In experiments on NbSi2 (P6222), the work function is 4.19 eV (298 K). According to DFT-r2SCAN, the C40 niobium disilicide(0001) surface in P6₄22, #181 (6.6 Å thick layer) has a WF of 4.08 eV.
At the DFT-PBEsol level, Sb incorporated on the Ge sublattice (Sb(Ge)) in a sheet of germanium monosulfide (Sb doping level: 12.5%) shows a calculated width of the largest electronic gap close to EF of 0.554 eV and a calculated E_gap (HOMO-LUMO) of 0.000 eV.
According to vdW-DF-cx, the rhombohedral silver chromium disulfide(11-20) surface in R3m, #160 (5.2 Å thick layer) (remark: doubtful: it includes the strain energy of another functional's geometry) has a surface energy γ of 0.99 J m-2.
According to DFT-PBE, orthorhombic Cd₃FeO₄ in Fmmm, #69 (remark: not the ground state) has a ΔHf of -0.88 eV/atom.
At the DFT-PBEsol level, monoclinic Hf₂TiGeO₈ in P2, #3 shows a volume per atom of 12.4 A^3/atom.
At the DFT-PBEsol level, orthorhombic Mo₅B₂Si in Fmmm, #69 shows a unit cell dimension a of 8.483 angstrom, a cell parameter along the b axis of 8.491 angstrom and a cell parameter along the c axis of 11.03 angstrom.
At the optB88-vdW level, Cl incorporated on the Se sublattice (Cl(Se)) (site 6 of 6) in monoclinic ordered Sn₀.₁₂₅Ge₀.₈₇₅Se in Cm, #8 (substituted fraction x = 1/16) (remark: doubtful: it includes the strain energy of another functional's geometry) shows a substitutional energy of 0.00 eV.
At the WC level, monoclinic Zr₅CN₄ in C2/m, #12 (remark: doubtful: it includes the strain energy of another functional's geometry) shows a ΔHf of -1.96 eV/atom.
According to MACE-MPA-0 (machine-learned potential), tetragonal ordered Ta₀.₅Nb₀.₅C in P4/mmm, #123 has a ΔHf of -0.59 eV/atom.
At the DFT-PBE level, a neutral vacancy on the Ga sublattice (V(Ga)) (next to 8 Ga, 2 Nb and 2 Ta) in monoclinic ordered Ta₀.₅Nb₀.₅Ga₃ in C2/m, #12 (cell size N_atoms = 24) shows a density of states within about 0.4 eV of the Fermi energy of 0.305 states/eV per atom.
At the PBEsol+D3 level, the rhombohedral ordered GaP₀.₄As₀.₆(11-20) surface in R3m, #160 (3.9 Å thick layer) (remark: doubtful: it includes the strain energy of another functional's geometry) shows a surface energy γ of 0.78 J m-2.
At the r²SCAN+rVV10 level, a neutral Te-on-Mg antisite (Te(Mg)) in rhombohedral PbMgSeTe in R3m, #160 (28-atom supercell, elemental reference states) shows a formation energy E_f of 3.44 eV.
According to optB88-vdW, Ge incorporated on the N sublattice (Ge(N)) (next to 3 Al and 1 In) in monoclinic ScInAl₂N₄ in Pm, #6 (substituted fraction x = 1/16) has a net magnetic moment of the simulation cell (spin only) of 1 μB and a highest spin moment of any atom of 0.382 μB.
At the DFT-PBEsol level, a neutral Zn interstitial (Znᵢ) in tetragonal Zn₄GeSiO₈ in I-4, #82 (cell size N_atoms = 28) shows a largest displacement magnitude among host-lattice atoms of 1.208 angstrom.
According to DFT-PBEsol, a neutral vacancy on the Al sublattice (V(Al)) in cubic PdAl₂ in Fm-3m, #225 (cell size N_atoms = 48) has a density of states within about 0.4 eV of the Fermi energy of 0.364 states/eV per atom.
According to MACE-MPA-0 (machine-learned potential), trigonal Rb₂Pb₂Sn₂O₇ in P-3, #147 has an arithmetic mean of the Voigt and Reuss shear moduli of 12.59 GPa, a polycrystalline Young's modulus (Hill) of 33.15 GPa, a second-order elastic constant C11 of 57.46 GPa, a second-order elastic constant C12 of 23.49 GPa, a second-order elastic constant C13 of 17.30 GPa and a second-order elastic constant C33 of 43.88 GPa.
At the DFT-PBE level, a neutral Y interstitial (Yᵢ) in tetragonal NaYAsBr in P4/mmm, #123 (cell size N_atoms = 32) shows a density of states within about 0.4 eV of the Fermi energy of 0.198 states/eV per atom.
At the DFT-r2SCAN level, the orthorhombic PtPdGeSi(010) surface in Pmc2₁, #26 (12.2 Å thick layer) shows a WF of 4.28 eV.
Experimentally, undoped CuRhO2 (3-layer polytype, R-3m) has a band gap of 1.9 eV (powder, absorption edge in diffuse reflectance). At the mBJ level, Pb incorporated on the Cu sublattice (Pb(Cu)) in 3R-CuRhO₂ (substituted fraction x = 1/7) shows a calculated width of the largest electronic gap close to EF of 1.099 eV and a calculated E_gap (HOMO-LUMO) of 0.000 eV.
At the DFT-PBE level, the tetragonal LaAgAl₃(100) surface in I4mm, #107 (8.7 Å thick layer) shows a density of states within about 0.2 eV of the Fermi energy of 0.627 states/eV per atom.
According to DFT-PBEsol, cubic ordered Cd₀.₂₅Zn₀.₇₅Se in P-43m, #215 has a unit cell dimension a of 5.745 angstrom.
According to WC, the hexagonal ZrWC₂(11-20) surface in P-6m2, #187 (4.6 Å thick layer) has a WF of 3.23 eV.
At the DFT-PBEsol level, the D0a Cu₃Al(100) surface (6.3 Å thick layer) shows a WF of 4.84 eV.
According to vdW-DF2, the cubic LaBi₃(111) surface in Pm-3m, #221 (11.6 Å thick layer) has a density of states within about 0.2 eV of the Fermi energy of 0.749 states/eV per atom.